{"compound": "rock-salt LiBr", "space_group": "Fm-3m", "system": "at 10 GPa", "observed": "LiBr (Fm-3m) at ambient pressure: volume 20.81 Å³/atom (diffraction)", "method": "PET-OMAD-S (machine-learned potential)", "mean atomic volume [Å3/atom]": 16.0}
{"compound": "Al2Se2ClBr", "space_group": "Pmm2", "system": "+1.2% biaxial strain in the (001) plane", "method": "PBE+D3(BJ)", "static ε_r": 17.5}